## PdF4 (space group #43), (001) biaxial strain, ε = +0.8%
r2SCAN meta-GGA results
unit-cell parameter a: 9.233 Å
cell parameter along the b axis: 9.501 Å
cell length c: 5.728 Å
mass per unit volume: 4.823 g cm⁻³
mean nearest-neighbour (NN) spacing: 1.885 Å
smallest first-neighbour distance of palladium: 1.844 Å
experimental value: PdF4 (Fdd2): a = 9.37 Å (296 K, X-ray powder diffraction, on the paper's own axes)

## PbSi4O9 (space group #5)
r2SCAN meta-GGA results
unit-cell parameter a: 7.054 Å
cell parameter along the b axis: 11.11 Å
cell length c: 4.353 Å
mass per unit volume: 4.942 g cm⁻³
mean nearest-neighbour (NN) spacing: 1.692 Å
β angle of the conventional unit cell: 114.1 deg

## NbVAu2 (space group #123), (110) biaxial strain, ε = -1.5%
r2SCAN meta-GGA results
unit-cell parameter a: 3.958 Å
cell length c: 4.120 Å
mass per unit volume: 13.85 g cm⁻³
mean nearest-neighbour (NN) spacing: 2.751 Å
smallest first-neighbour distance of vanadium: 2.751 Å
distance from vanadium to the furthest atom in its first coordination sphere: 2.856 Å

## BiNO2F6 (space group #65), under 1.5 GPa pressure
HSE06+D3 results
remark: doubtful: two programs disagree under rVV10
unit-cell parameter a: 6.922 Å
volumetric change: -7.833 %

## ordered Cs1.5Rb0.5Te (space group #115), (001) biaxial strain, ε = +1.5%
r2SCAN meta-GGA results
unit-cell parameter a: 6.367 Å
cell length c: 8.748 Å
mass per unit volume: 3.462 g cm⁻³
mean nearest-neighbour (NN) spacing: 3.852 Å
smallest first-neighbour distance of rubidium: 3.831 Å
distance from rubidium to the furthest atom in its first coordination sphere: 3.831 Å

## 4H-ZnS (space group #186), (0001) biaxial strain, ε = +3.6%
DFT (PBEsol) results
unit-cell parameter a: 3.923 Å
cell length c: 12.13 Å
mass per unit volume: 4.004 g cm⁻³
mean nearest-neighbour (NN) spacing: 2.332 Å
smallest first-neighbour distance of sulfur: 2.330 Å
distance from sulfur to the furthest atom in its first coordination sphere: 2.372 Å
experimental value: unstrained ZnS (4H, P63mc): a = 3.81, c = 12.45 Å; unstrained ZnS (wurtzite 2H, P63mc): density = 4.089 g/cm³ (X-ray density)

## hexagonal Y2O3 (space group #164)
r2SCAN meta-GGA results
unit-cell parameter a: 3.656 Å
cell length c: 5.846 Å
mass per unit volume: 5.542 g cm⁻³
mean nearest-neighbour (NN) spacing: 2.270 Å
average distance d_avg from Y to the 7 nearest atoms: 2.373 Å
experimental value: Y2O3 (cubic, Ia-3): density = 5.03 g/cm³ (X-ray density)

## Ca4TiN4 (space group #2)
r2SCAN meta-GGA results
unit-cell parameter a: 5.972 Å
cell parameter along the b axis: 6.008 Å
cell length c: 8.957 Å
mass per unit volume: 3.111 g cm⁻³
mean nearest-neighbour (NN) spacing: 2.150 Å
experimental value: a = 5.976, b = 6.013, c = 8.988 Å (crystal structure determination, on the paper's own axes)